Computed values

Compound & Space group & Functional & Result & experiment \\
\hline
CoPdPt & P3m1 & EAM (force field) & Hill shear modulus 70.16 GPa; E$_{Hill}$ 191.7 GPa; elastic tensor component C$_{11}$ 356.4 GPa; elastic tensor component C$_{12}$ 198.7 GPa; elastic tensor component C$_{13}$ 171.5 GPa; elastic tensor component C$_{33}$ 356.9 GPa & - \\
HfO$_2$ (hafnium oxide) & Pca2$_1$ & PBEsol & Hill shear modulus 114.1 GPa; E$_{Hill}$ 292.2 GPa; Poisson's ratio (Voigt–Reuss–Hill average) 0.280; polycrystalline longitudinal elastic wave velocity v$_l$ 5.947 km/s; polycrystalline shear wave velocity 3.285 km/s & HfO2 (P21/c): shear modulus 109.2 GPa (powder, sonic resonance at room temperature); HfO2 (monoclinic, P21/c): Young's modulus 240 GPa (298 K); HfO2 (phase not stated): Poisson's ratio 0.2 \\
YSc$_2$AlN$_4$ & Cmme & PET-OMAD-S (machine-learned potential) & Hill shear modulus 143.4 GPa; E$_{Hill}$ 345.0 GPa; maximum zone-centre vibrational frequency of the computational cell 715.0 cm-1; configurational energy (I4/mmm ordering taken as zero) 26.25 meV per atom; Poisson's ratio (Voigt–Reuss–Hill average) 0.203; polycrystalline longitudinal elastic wave velocity v$_l$ 8.990 km/s & - \\
NiAgCu$_2$ & Pmm2 & PET-OMat-S (machine-learned potential) & Hill shear modulus 42.02 GPa; E$_{Hill}$ 114.3 GPa; Poisson's ratio (Voigt–Reuss–Hill average) 0.360; polycrystalline longitudinal elastic wave velocity v$_l$ 4.535 km/s; polycrystalline shear wave velocity 2.123 km/s; Debye temperature from elastic constants 302.0 K & - \\